Simulation summary

DFT-LDA predicts that NbOS (Cmmm) (pressurized to 9 GPa) has an average volume per atom of 14.3 Å³ per atom. PET-OMat-S (machine-learned potential) gives Au3AsSe4 (I-42m) an average volume per atom of 26.5 Å³ per atom. DFT (PBEsol) predicts that MoWN2 (P-3m1) (+0.5% strain applied along the [0001] axis) has an average volume per atom of 9.9 Å³ per atom. MACE-MPA-0 (machine-learned potential) predicts that GeHf2C2Sn (P3m1) has an average volume per atom of 18.6 Å³ per atom. SevenNet-l3i5 (machine-learned potential) predicts that MgCdZnTe3 (P3m1) has an average volume per atom of 33.5 Å³ per atom. MACE-MPA-0 (machine-learned potential) predicts that Co2SiO4 (Fd-3m) (-1% uniaxial strain along [001]) has an average volume per atom of 10.0 Å³ per atom. As measured, unstrained Co2SiO4 (Pnma) has a volume of 10.54 Å³/atom (diffraction). DFT (PBEsol) predicts that Pb2Cs2Br3Cl3 (R-3m) has an average volume per atom of 37.8 Å³ per atom. r2SCAN meta-GGA gives YAl5N6 (P4/mmm) an average volume per atom of 9.6 Å³ per atom. SevenNet-l3i5 (machine-learned potential) gives TaAlPb2O6 (P4/mmm) an average volume per atom of 12.6 Å³ per atom. DFT-LDA gives rock salt indium monotelluride (under biaxial strain of -0.5% in the (001) plane) an average volume per atom of 27.9 Å³ per atom. Measurements on unstrained InTe (Fm-3m) find a volume of 29.22 Å³/atom (diffraction). DFT (PBEsol) gives TiZr2Hf3N6 (C2/m) an average volume per atom of 11.2 Å³ per atom. PET-MAD-S 1.6 (machine-learned potential) gives Cs2SiSe4 (C2/m) an average volume per atom of 36.4 Å³ per atom. Measurements on Cs2SiSe4 (C2/m) find a volume of 35.12 Å³/atom (298 K, diffraction). r2SCAN+D3(BJ) predicts that antifluorite lithium oxide has an average volume per atom of 8.0 Å³ per atom. Experiment gives it a volume of 8.23 Å³/atom (diffraction). DFT (PBEsol) gives SnTeO4 (Cmmm) (pressurized to 15 GPa) an average volume per atom of 12.4 Å³ per atom. DFT (PBE) predicts that Cs2AuInCl6 (Pmn21) (at 4 GPa) has an average volume per atom of 27.1 Å³ per atom. DFT (PBE) gives Li2Pd3SO8 (R-3m) an average volume per atom of 11.4 Å³ per atom.